intermetallic TiAuAl(112̄4) [No. 194] by DFT (r2SCAN) -> work function Φ 4.2 eV
lanthanum telluride (La₂Te₅) [No. 63] by r2SCAN+rVV10 -> formation enthalpy -1.4 eV atom⁻¹
Rb₂S₃ (dirubidium trisulfide) [No. 36] by r2SCAN+rVV10 -> density 3.01 g/cm^3, energy relative to competing phases -43 meV atom⁻¹, cohesive energy 3.15 eV atom⁻¹; vs measured: density = 2.68 g/cm³
Bi₃Cu₂Sb₃O₁₄ [No. 166] by DFT (r2SCAN) -> formation enthalpy -1.3 eV atom⁻¹
scandium indium selenide (ScInSe₂) [No. 166], (0001) facet by r2SCAN+rVV10 -> surface energy 0.2 J m⁻²
Dy₃AsS₂ [No. 71] by DFT (r2SCAN) -> B_0 96 GPa
magnesium rhodium boride (Mg₃Rh₅B₂) [No. 127], (100) facet by DFT (r2SCAN) -> work function Φ 4.0 eV
Sc3GaC [Pm-3m] by DFT (r2SCAN) -> magnetic moment per atom 0.0 μ_B/atom
Ba2AgAu2 [C2/m] by DFT (r2SCAN) -> density 8.30 g/cm^3, energy relative to competing phases 15 meV atom⁻¹, cohesive energy 3.40 eV atom⁻¹, DOS at E_F 0.51 per eV per atom
cesium copper bromide (CsCu₂Br₃) [No. 63] by GW (G0W0@HSE06) -> calculated band gap 3.5 eV; vs measured: optical gap = 3.89 eV (powder, photoluminescence excitation peak at room temperature)
BaVSi₂O₇ [No. 63] by r2SCAN+U -> density 4.07 g/cm^3, energy relative to competing phases -11 meV atom⁻¹; vs measured: BaVSi2O7 (suzukiite): density = 4 g/cm³
perovskite potassium magnesium hydride by DFT (r2SCAN) -> formation enthalpy -0.4 eV atom⁻¹
HgCd3Te4 [P-43m] by r2SCAN+rVV10 -> density 6.28 g/cm^3, energy relative to competing phases 4 meV atom⁻¹, cohesive energy 2.27 eV atom⁻¹
scandium vanadium oxide (Sc₂V₂O₇) [No. 12] by r2SCAN+U -> density 3.60 g/cm^3, energy relative to competing phases 17 meV atom⁻¹
beta-stannous selenide [No. 63] by hybrid DFT (HSE06) -> calculated band gap 0.5 eV; vs measured: SnSe (orthorhombic, Pnma): band gap = 0.9 eV
Ti8C3N2 [C2/m] by DFT (r2SCAN) -> atomic volume 12 Å³ per atom
potassium magnesium bromide (KMgBr₃) [No. 62] by DFT (r2SCAN) -> B_0 21 GPa
intermetallic Fe₆Ga(010) [No. 12] by DFT (r2SCAN) -> work function Φ 4.7 eV
GaGeTe (gallium germanium telluride) [No. 166] by hybrid DFT (HSE06) -> calculated band gap 0.9 eV
NaBC [No. 194] by DFT (r2SCAN) -> density 2.68 g/cm^3, energy relative to competing phases 24 meV atom⁻¹, cohesive energy 5.08 eV atom⁻¹
SbSe2 [C2/m] by hybrid DFT (HSE06) -> calculated minimum direct band gap 1.29 eV
sodium manganese oxide (Na₂MnO₃) [No. 12] by hybrid DFT (HSE06) -> calculated band gap 3.9 eV
Sc2IrO6 [P42/mnm] by DFT (r2SCAN) -> maximum local magnetic moment 1.10 Bohr magnetons, μ_0M_s 0.00 T, magnetic energy difference ΔE = E_other − E_FM (lowest-energy other order) -67 meV per magnetic atom
lithium silver fluoride (LiAg₂F₄) [No. 70] by DFT (r2SCAN) -> formation enthalpy -1.8 eV atom⁻¹